Simulation summary

formula  space group  system  theory  volume [Å^3/atom]  observed
Cd2SnSeTe2  Immm  -  PET-OMat-S (machine-learned potential)  28.3  -
Ga₆NP₅  P3m1  -  PBEsol  18.6  -
Rb₂MgMnF₆  Fm3̄m  ISPIN = 1  WC  13.2  -
Hf₃SbN  Pm3̄m  -  TM  17.4  -
cristobalite-type germanium dioxide  P4₁2₁2  biaxial ε∥ = +2.4%, (100) plane  r2SCAN  15.3  unstrained GeO2 (P42/mnm): volume 9.26 Å³/atom (diffraction)
SnSi₅CGe₅  P3m1  -  PET-OMAD-S (machine-learned potential)  20.3  -
C₂H₂BClF₃N  P1̄  at p = 1 GPa  HSE06+D3(BJ)  11.9  C2H2BClF3N (P-1) at ambient pressure: volume 12.98 Å³/atom (173 K, diffraction)
CaScIn₆  P4/mmm  -  PET-OMat-S (machine-learned potential)  25.1  -
AuSi₄Sb₂  C2/m  -  HISS  21.3  -
Co₄Pt₃Ni₃  P3m1  -  PBEsol  12.2  -
CaMgSb  I4/mmm  ε_[001] = -2%, uniaxial  PBEsol  25.7  -
Be₂Zn₅S₇  R3m  biaxial ε∥ = +1%, (0001) plane  PBEsol  18.1  -